Q: What does PET-OMAD-S (machine-learned potential) give for RbAlAsH (P63mc) (on the lattice of RbAlPH)?
A: The bulk elastic modulus is 47 GPa.

Task: estimate the WC result for zinc-blende HgSe (F-43m).
Answer: bulk elastic modulus 51 GPa
Experiment gives it a bulk modulus of 50 GPa.

Task: estimate the PET-OMat-S (machine-learned potential) result for tetragonal Mn4IrRhSi2 (P-4m2).
Answer: bulk elastic modulus 256 GPa

Q: What does PBEsol give for rhombohedral Li3CrO3H3 (R3)?
A: The bulk elastic modulus is 49 GPa.